Calculated properties

ScHf$_{4}$Ti (#38), -1.2% (100) biaxial strain / DFT-r2SCAN / lowest optical phonon at the zone centre (negative if imaginary) 92.81 cm⁻¹
MgBe$_{2}$ZnS$_{4}$ (#111), +1% (001) biaxial strain / WC / computed band gap 3.09 eV
SiP (#160) / r2SCAN+D3(BJ) / volume 20.3 Å³ per atom [experimental value: SiP (Cmc21): volume = 20.64 Å³/atom (293 K, diffraction)]
TiAuAl (F-43m) / DFT (LDA) / formation energy -0.51 eV per atom
Ag$_{2}$ZnSiTe$_{4}$ (#121) / B3PW91 / computed band gap 1.20 eV
B3 ZnO, +2.4% [001] uniaxial strain, lateral dimensions fixed / Tersoff (force field) / energy relative to the unstrained cell 4.248 meV/atom / uniaxial stress, positive in tension 4.844 GPa
ScPdSi (#187) / vdW-DF3-opt1 / volume 16.3 Å³ per atom
NaHgSbO4 (I-4) / DFT-HSE06 (remark: doubtful: it relaxed to a cell whose proportions differ from the given one's by over 8%) / volume 19.0 Å³ per atom
Sr$_{4}$SiGeO$_{8}$ (#22) / B3LYP / computed band gap 5.55 eV
Ca$_{4}$N$_{2}$ClI (#187) / evGW@r2SCAN / computed band gap 4.18 eV
RhSn$_{2}$ (#140), +2% (001) biaxial strain, out-of-plane dimension fixed / DFT-PBEsol (remark: without LO-TO splitting) / highest zone-center phonon frequency 222 cm⁻¹
Sr$_{2}$Cd$_{2}$SiGe (#99), cell parameters taken from Sr$_{2}$Mg$_{2}$SiGe / DFT-r2SCAN / lowest optical phonon at the zone centre (negative if imaginary) 81.94 cm⁻¹
MgCdZn$_{2}$S$_{3}$Se (#8) / revTPSS / hole mass (harmonic mean over directions) 0.438 m_e
AlB2 (P6/mmm) / DFT-PBEsol / elastic constant C33 402.0 GPa / elastic constant C44 47.03 GPa / highest zone-centre vibration of the computed cell 971.4 cm⁻¹ / Poisson's ratio (Hill average) 0.229
Cs$_{2}$KNaOI$_{2}$ (#71), -2.4% (001) biaxial strain / rSCAN / computed smallest direct gap 2.026 eV
Sc$_{3}$Ni$_{2}$Ga (#123) / vdW-DF-cx / density of states within about 0.2 eV of the Fermi level 0.668 states/eV per atom